Computed values

DFT (PBEsol) predicts that orthorhombic Al3Au2PtTi2Hf [No. 38] (remark: without LO-TO splitting) has a highest phonon wavenumber at q = 0 (without LO–TO splitting) of 376 1/cm.
DFT (PBEsol) gives Ga2NSb [Pmc21] (-2.4% uniaxial strain along [100]) (remark: without LO-TO splitting) a highest phonon wavenumber at q = 0 (without LO–TO splitting) of 549 1/cm.
PET-OMat-S (machine-learned potential) gives monoclinic Ca5SrSe6 [No. 12] (remark: without LO-TO splitting) a highest phonon wavenumber at q = 0 (without LO–TO splitting) of 235 1/cm.
PET-MAD-S 1.6 (machine-learned potential) predicts that cubic Li3OI [No. 221] (remark: without LO-TO splitting) has a highest phonon wavenumber at q = 0 (without LO–TO splitting) of 357 1/cm.
hybrid DFT (HSE06) predicts that cubic InPdRuMg [No. 216] (-0.8% (111) biaxial strain) (remark: without LO-TO splitting) has a highest phonon wavenumber at q = 0 (without LO–TO splitting) of 287 1/cm.
hybrid DFT (HSE06) predicts that Y2SbTe [P4/mmm] (on the lattice of In2SbTe) (remark: without LO-TO splitting) has a highest phonon wavenumber at q = 0 (without LO–TO splitting) of 184 1/cm.
hybrid DFT (HSE06) gives orthorhombic AgCNS [No. 58] (-1.5% (001) biaxial strain) (remark: without LO-TO splitting) a highest phonon wavenumber at q = 0 (without LO–TO splitting) of 2252 1/cm. When unstrained AgCNS (C2/c) is measured, the highest zone-centre phonon is 2150 cm⁻¹ (powder, Raman).
HSE06+D3(BJ) gives trigonal Sn3S5Se [No. 157] (biaxially strained by +1.5% in the (0001) plane, cell otherwise fixed) (remark: without LO-TO splitting) a highest phonon wavenumber at q = 0 (without LO–TO splitting) of 335 1/cm.
PET-OMAD-S (machine-learned potential) gives monoclinic ordered Al0.6Ga0.4Sb0.4As0.6 [No. 8] (remark: without LO-TO splitting) a highest phonon wavenumber at q = 0 (without LO–TO splitting) of 345 1/cm.
DFT (PBEsol) gives 2H-AlP (remark: without LO-TO splitting) a highest phonon wavenumber at q = 0 (without LO–TO splitting) of 434 1/cm.
DFT (PBEsol) gives tetragonal ZnCuPt2 [No. 123] (remark: without LO-TO splitting) a highest phonon wavenumber at q = 0 (without LO–TO splitting) of 225 1/cm.
DFT (r2SCAN) predicts that tetragonal Ni2RuY3 [No. 123] (remark: without LO-TO splitting) has a highest phonon wavenumber at q = 0 (without LO–TO splitting) of 201 1/cm.
DFT (PBEsol) predicts that trigonal Al2AuPt3Y2 [No. 156] (remark: without LO-TO splitting) has a highest phonon wavenumber at q = 0 (without LO–TO splitting) of 300 1/cm.
DFT (PBEsol) predicts that Mg2Hg2ZnS5 [R3m] (remark: without LO-TO splitting) has a highest phonon wavenumber at q = 0 (without LO–TO splitting) of 385 1/cm.
PET-OMat-S (machine-learned potential) gives cubic AuBa2P [No. 225] (remark: without LO-TO splitting) a highest phonon wavenumber at q = 0 (without LO–TO splitting) of 126 1/cm.
SevenNet-0 (machine-learned potential) gives SrYCd4 [I-4m2] (remark: without LO-TO splitting) a highest phonon wavenumber at q = 0 (without LO–TO splitting) of 163 1/cm.